DFT results

At the PBE+U level, MnTcO3 (No. 161) shows a largest atomic moment of 4.13 μB and a magnetisation of 0.00 T.
According to DFT-r2SCAN, Ca2MnSbO6 (No. 2) has a largest atomic moment of 3.26 μB, a magnetisation of 0.00 T and a lead of parallel spins over the best other order of -6 meV per magnetic atom.
According to r²SCAN+U, CsCuCrF6 (No. 74) has a largest atomic moment of 2.39 μB, a magnetisation of 0.00 T and a lead of parallel spins over the best other order of -12 meV per magnetic atom.
At the DFT-r2SCAN level, ScMgGa (No. 63) shows a largest atomic moment of 0.09 μB, a magnetisation of 0.04 T, a size of the spin polarisation at Fermi level of 20 % and a lead of parallel spins over the best other order of 2 meV per magnetic atom.
At the r²SCAN+U+rVV10 level, NaCrCl3 (C2221) shows a largest atomic moment of 3.45 μB, a magnetisation of 0.00 T and a lead of parallel spins over the best other order of -50 meV per magnetic atom.
According to DFT-r2SCAN, HfFe3Ir8 (P-62m) has a largest atomic moment of 3.09 μB, a magnetisation of 0.00 T, a size of the spin polarisation at Fermi level of 0.0 % and a lead of parallel spins over the best other order of -12 meV per magnetic atom.
According to r²SCAN+U, MnRuO3 (No. 148) has a largest atomic moment of 3.93 μB, a magnetisation of 0.64 T and a lead of parallel spins over the best other order of 40 meV per magnetic atom.
According to r²SCAN+rVV10, SrEuH4 (No. 11) has a largest atomic moment of 6.60 μB, a magnetisation of 0.98 T and a lead of parallel spins over the best other order of 1 meV per magnetic atom.
At the r²SCAN+rVV10 level, Cs2CuO2 (No. 72) (remark: the magnetic order is undecided) shows a largest atomic moment of 0.58 μB, a magnetisation of 0.11 T and a lead of parallel spins over the best other order of 0.0 meV per magnetic atom.
According to r²SCAN+rVV10, Mn2PtGa2 (No. 166) has a largest atomic moment of 3.77 μB, a magnetisation of 0.00 T, a size of the spin polarisation at Fermi level of 0.0 % and a lead of parallel spins over the best other order of -133 meV per magnetic atom.
At the DFT-r2SCAN level, Sr2ScOsO6 (No. 123) shows a largest atomic moment of 1.14 μB, a magnetisation of 0.00 T and a lead of parallel spins over the best other order of -202.4 meV per magnetic atom. Measurements on Sr2ScOsO6 (P21/c) find an ordered moment of 1.6 μB (powder, for Os, neutron diffraction).
According to DFT-r2SCAN, Tm2Tc2O7 (No. 227) (remark: 4f moments left out) has a largest atomic moment of 1.70 μB, a magnetisation of 0.00 T and a lead of parallel spins over the best other order of -45 meV per magnetic atom.
At the r²SCAN+rVV10 level, Fe5AsS4 (No. 85) shows a largest atomic moment of 2.88 μB and a magnetisation of 0.00 T.
According to DFT-r2SCAN, Mn4FeIr3H (No. 123) has a largest atomic moment of 3.16 μB, a magnetisation of 0.24 T, a size of the spin polarisation at Fermi level of 1 % and a lead of parallel spins over the best other order of -186 meV per magnetic atom.
At the DFT-r2SCAN level, Mn2ZnAl (No. 225) shows a largest atomic moment of 3.53 μB, a magnetisation of 1.43 T, a size of the spin polarisation at Fermi level of 39 % and a lead of parallel spins over the best other order of 11.9 meV per magnetic atom.
According to r²SCAN+U+rVV10, Fe3O2(PO4)(OH) (P1) has a largest atomic moment of 3.84 μB, a magnetisation of 0.00 T and a lead of parallel spins over the best other order of -145 meV per magnetic atom.